Crystal & Symmetry & Case & Functional & Volume [Å³ per atom] & experimental value \\
\hline
BAlAs$_2$ & P3m1, trigonal & - & r2SCAN meta-GGA & 18.2 & - \\
LaMn2SiN & Cmcm & +1.5% uniaxial strain along [100] & DFT (PBEsol) & 14.4 & - \\
SnGeCSi$_5$ & P222, orthorhombic & uniaxial [001] strain of +3% & r2SCAN meta-GGA & 19.2 & - \\
In2Al5Sb6As & R3m & -4.5% biaxial strain in the (0001) plane & HSE06 hybrid DFT & 28.0 & - \\
ZnH12TeO9 & R3 & at 3 GPa & PET-OMat-S (machine-learned potential) & 8.5 & - \\
MoV$_2$O$_8$ & C2/m, monoclinic & - & r2SCAN meta-GGA & 12.5 & MoV2O8 (Cmm2): volume 13.18 Å³/atom (diffraction) \\
C$_6$H$_{14}$Fe$_2$N$_4$O$_4$S$_2$ & P$\bar{1}$, triclinic & - & HSE06+D3 & 10.9 & volume 11.21 Å³/atom (273 K, diffraction) \\
CuMgCl$_3$ & R$\bar{3}$, rhombohedral & - & HSE06 hybrid DFT & 23.2 & - \\
Li$_3$VO$_4$ (lithium orthovanadate) & I$\bar{4}$3m, cubic & - & HSE06 hybrid DFT & 8.3 & Li3VO4 (Pmn21): volume 10.65 Å³/atom (diffraction) \\
C2Cl4N3P & Cmcm & at 0.5 GPa & r²SCAN+D3(BJ) & 18.6 & - \\
carbon dioxide-III & Cmce, orthorhombic & - & MACE-MPA-0+D3(BJ) (machine-learned potential) & 16.8 & CO2 (Pa-3): volume 14.82 Å³/atom (150 K, diffraction) \\
TlSiP & R3m, rhombohedral & - & optB88-vdW & 25.7 & - \\
Sr4As2O & I4mm & - & r2SCAN meta-GGA & 27.6 & - \\
NiCoFe$_2$Ge$_8$ & Immm, orthorhombic & +0.8% (010) biaxial strain & SevenNet-0 (machine-learned potential) & 17.3 & - \\
stannite-type CuMn2InSe4 & I-42m & - & r²SCAN+rVV10 & 24.3 & - \\
Nb & Pm-3n & - & r2SCAN meta-GGA & 18.5 & Nb (Im-3m): volume 17.98 Å³/atom (diffraction) \\